Formula	Space group	Case	Method	Remark	Result	measured
Mn5Pt4Au	P4/mmm	spins alternating (110) planes	HSE	-	electronic DOS in a window of about ±0.4 eV centered on the Fermi energy 0.230 states/eV per atom; highest spin magnetic moment among all atomic sites 4.433 μ_B	-
trigonal In3NAs2	#156	at 3 GPa	HSE	-	electronic DOS in a window of about ±0.4 eV centered on the Fermi energy 0.070 states/eV per atom	-
trigonal Ti2WTa3C6	#164	+0.5% uniaxial strain along [11-20]	optB88-vdW	-	electronic DOS in a window of about ±0.4 eV centered on the Fermi energy 0.335 states/eV per atom	-
Co6NiTi2Si2	P3m1	-	GGA-PBEsol	-	electronic DOS in a window of about ±0.4 eV centered on the Fermi energy 1.017 states/eV per atom	-
trigonal ZrW3S7Te	#156	-0.8% biaxial strain in the (0001) plane	r2SCAN+D3(BJ)	-	electronic DOS in a window of about ±0.4 eV centered on the Fermi energy 0.148 states/eV per atom; E(ε) − E(0) 2.146 meV atom⁻¹; ⟨σ_∥⟩ (tension positive) -2.113 GPa	-
monoclinic Au2Ag3Pd5Mg2	#8	-	r²SCAN	-	electronic DOS in a window of about ±0.4 eV centered on the Fermi energy 0.335 states/eV per atom	-
Nb2VN3	Cm	+1.2% uniaxial strain along [100]	r²SCAN	-	electronic DOS in a window of about ±0.4 eV centered on the Fermi energy 0.258 states/eV per atom; E(ε) − E(0) 2.328 meV atom⁻¹; uniaxial stress (tension positive) 6.446 GPa	-
monoclinic Pt3Co	#12	spins 90° spiral	AM05	-	electronic DOS in a window of about ±0.4 eV centered on the Fermi energy 1.531 states/eV per atom; highest spin magnetic moment among all atomic sites 1.731 μ_B; relative energy vs. the run started with all spins parallel 226.8 meV per Co atom	Pt3Co (Pm-3m): ordered moment = 1.64 μB (for Co, polarized neutron diffraction)
rhombohedral ZrTi5VN7	#160	-	r2SCAN+rVV10	-	electronic DOS in a window of about ±0.4 eV centered on the Fermi energy 0.457 states/eV per atom	-
orthorhombic NiHf2Si3	#69	-	GGA-PBEsol	-	electronic DOS in a window of about ±0.4 eV centered on the Fermi energy 0.263 states/eV per atom	-
Pt8SbP2	C2/m	-	HSE	-	electronic DOS in a window of about ±0.4 eV centered on the Fermi energy 0.305 states/eV per atom	-
bixbyite-type ferric oxide	-	-	GGA-PBEsol	doubtful	electronic DOS in a window of about ±0.4 eV centered on the Fermi energy 0.961 states/eV per atom; spin polarisation near the Fermi level -33.11 %; highest spin magnetic moment among all atomic sites 3.098 μ_B	ordered moment = 3.65 μB (for Fe, 10 K, neutron powder diffraction)
UIrGe2	Immm	-	PBEsol+SOC	doubtful	electronic DOS in a window of about ±0.4 eV centered on the Fermi energy 1.409 states/eV per atom; highest spin magnetic moment among all atomic sites 1.557 μ_B; maximum absolute local orbital moment 2.426 μ_B	-
tetragonal Co2La3O7	#139	-	r2SCAN+rVV10	doubtful	electronic DOS in a window of about ±0.4 eV centered on the Fermi energy 0.166 states/eV per atom; spin polarisation near the Fermi level 52.62 %; highest spin magnetic moment among all atomic sites 0.579 μ_B	-
Nb2MoReSe8	P3m1	-1% biaxial strain in the (0001) plane	r²SCAN	-	electronic DOS in a window of about ±0.4 eV centered on the Fermi energy 0.514 states/eV per atom	-
Mn3Fe3Pd2Ni4	P2/m	-	r²SCAN	-	electronic DOS in a window of about ±0.4 eV centered on the Fermi energy 0.559 states/eV per atom; spin polarisation near the Fermi level -49.61 %; highest spin magnetic moment among all atomic sites 3.749 μ_B	-
CoPtNi4Si6	Pmm2	-	HSE	-	electronic DOS in a window of about ±0.4 eV centered on the Fermi energy 0.140 states/eV per atom	-
TiNbCo4	P4122	-	r²SCAN	doubtful	electronic DOS in a window of about ±0.4 eV centered on the Fermi energy 1.108 states/eV per atom; spin polarisation near the Fermi level -11.25 %; highest spin magnetic moment among all atomic sites 1.539 μ_B; ΔE vs. F-43m order -17.33 meV atom⁻¹	-
monoclinic Ti2HfN3	#12	+1% biaxial strain in the (010) plane, other dimensions held	SCAN	-	electronic DOS in a window of about ±0.4 eV centered on the Fermi energy 0.391 states/eV per atom	-
cubic Al12NbHf3	#229	on the lattice of Ti3NbAl12	OFR2	-	electronic DOS in a window of about ±0.4 eV centered on the Fermi energy 0.469 states/eV per atom	-
orthorhombic InCoCa	#62	at 1.5 GPa	r²SCAN	-	electronic DOS in a window of about ±0.4 eV centered on the Fermi energy 0.949 states/eV per atom	-
cubic Mo2Y2O7	#227	at 10 GPa	GGA-PBEsol	-	electronic DOS in a window of about ±0.4 eV centered on the Fermi energy 0.322 states/eV per atom; spin polarisation near the Fermi level 69.67 %; highest spin magnetic moment among all atomic sites 1.667 μ_B	-
Fe3Ga2Si4	Cmcm	on the lattice of Fe3Al2Si4	r2SCAN+rVV10	-	electronic DOS in a window of about ±0.4 eV centered on the Fermi energy 0.278 states/eV per atom	-
La2Zn3Si	Fmmm	-	optB88-vdW	-	electronic DOS in a window of about ±0.4 eV centered on the Fermi energy 0.775 states/eV per atom	-